First-principles data

HSE06 run on CrF6MgRb(11-20) (P312), 5.2-Å-thick slab finished: maximum spin magnetic moment on a single atom = 2.477 μB
vdW-DF run on Ba3CaSr2Fe2O12 (P-4) finished: maximum spin magnetic moment on a single atom = 2.327 μB
PBEsol+U run on alpha-MoNiO4 finished: maximum spin magnetic moment on a single atom = 1.691 μB; vs expt.: ordered moment 1.45 μB (for Ni, 1.5 K, neutron powder diffraction)
HSE06 run on Al2Co3Fe (P4/mmm), copper dopant on a cobalt site (8-fold site), substitution level 1/12 finished: maximum spin magnetic moment on a single atom = 3.254 μB
PBEsol+SOC run on As2CuMg2O8(001) (P-1), 6.2-Å-thick slab finished: maximum spin magnetic moment on a single atom = 0.595 μB, maximum absolute m_orb over all atomic sites = 0.094 μB
PBEsol run on Cs2Ni3S4(110) (Fmmm), 7.6-Å-thick slab finished: maximum spin magnetic moment on a single atom = 0.464 μB
r2SCAN+D3(BJ) run on O6Sc2VZn (P1) finished: maximum spin magnetic moment on a single atom = 0.801 μB
r2SCAN run on Cl4Cs2F2Mn(100) (I4/mmm), 3.4-Å-thick slab finished: maximum spin magnetic moment on a single atom = 2.675 μB
r2SCAN run on InCdTiCl6 (P312) finished: maximum spin magnetic moment on a single atom = 0.880 μB
BLYP run on O′3-type Co2Na3O6Sb finished: maximum spin magnetic moment on a single atom = 2.554 μB; vs expt.: ordered moment 1.79 μB (for Co, 1.5 K, neutron powder diffraction)
PBEsol run on NaPrS2(11-20) (R-3m), 4.1-Å-thick slab finished: maximum spin magnetic moment on a single atom = 1.927 μB
r2SCAN run on CuO4W(001) (P21/c), 10.5-Å-thick slab (remark: not the ground state) finished: maximum spin magnetic moment on a single atom = 0.695 μB